| compound | space group | case | method | remark | result | experimental value |
|---|---|---|---|---|---|---|
| GaBP2 | P3m1 | - | WC | doubtful: the gap is so narrow that the bands may be inverted | conduction-band effective mass 0.32 m_e | - |
| GeSiC2 | P-4m2 | - | PBE | - | calculated smallest direct gap 1.892 eV | - |
| NaCl-type ScAs | - | - | r2SCAN | doubtful: it includes the strain energy of another functional's geometry | heat of formation -1.6 eV atom⁻¹ | formation enthalpy -268 kJ/mol (298 K) |
| Sc2InN3 | I4/mmm | -0.75% biaxial strain in the (001) plane | PBEsol | - | E(ε) − E(0) 1.799 meV/atom; half-trace of the in-plane stress tensor (compression negative) -3.125 GPa | - |
| MgZn$_{3}$Se$_{4}$ | I$\bar{4}$2m, no. 121 | - | PET-MAD-S 1.6 (machine-learned potential) | - | heat of formation -1.0 eV atom⁻¹ | - |
| HfSiC$_{2}$ | P3m1, no. 156 | - | PBEsol | - | V/N 13 A^3/atom | - |
| LiBO$_{2}$ | I$\bar{4}$2d, no. 122 | +0.75% (001) biaxial strain | PBEsol | - | strain perpendicular to the (001) plane -0.850 % | - |
| face-centered cubic Rh | - | - | SCAN | - | V/N 13 A^3/atom | volume 13.75 Å³/atom (diffraction) |
| ZnO | F$\bar{4}$3m, no. 216 | (001) biaxial strain, ε$_{∥}$ = +2.4%, ε$_{⊥}$ = 0 | PBE | - | frequency of the lowest Γ-point optical mode (negative values denote imaginary frequencies) 324.6 cm-1 | - |
| Zn2SSe | P-4m2 | - | GW (G₀W₀@PBE) | - | calculated smallest direct gap 2.672 eV | - |
| NbTiN$_{2}$ | R3m, no. 160 | - | PET-MAD-S 1.6 (machine-learned potential) | - | compression modulus 211 GPa | - |
| beta-NaN$_{3}$ | - | at p = 6 GPa | PET-OMAD-S (machine-learned potential) | - | V/N 12 A^3/atom | - |
| tetragonal Pt$_{2}$Si | - | under uniaxial strain of +2.25% in the [100] direction, other dimensions fixed | PBE | - | electronic density of states near the Fermi level (within about 0.2 eV) 0.277 states/eV per atom; ⟨v$_{F}$⟩ 9.724 10⁵ m/s; E(ε) − E(0) 7.043 meV/atom; uniaxial stress σ (positive in tension) 6.192 GPa | - |
| Ga$_{2}$Se$_{3}$ | R$\bar{3}$c, no. 167 | - | PBE | doubtful | electronic density of states near the Fermi level (within about 0.2 eV) 0.029 states/eV per atom | - |
| Ga$_{2}$AlP$_{3}$ | P3m1, no. 156 | - | PET-MAD-S 1.6 (machine-learned potential) | - | heat of formation -0.6 eV atom⁻¹ | - |
| HfZrTi$_{2}$N$_{4}$ | Cmmm, no. 65 | - | PET-OMat-S (machine-learned potential) | without LO-TO splitting | top zone-centre optical mode 625 cm-1 | - |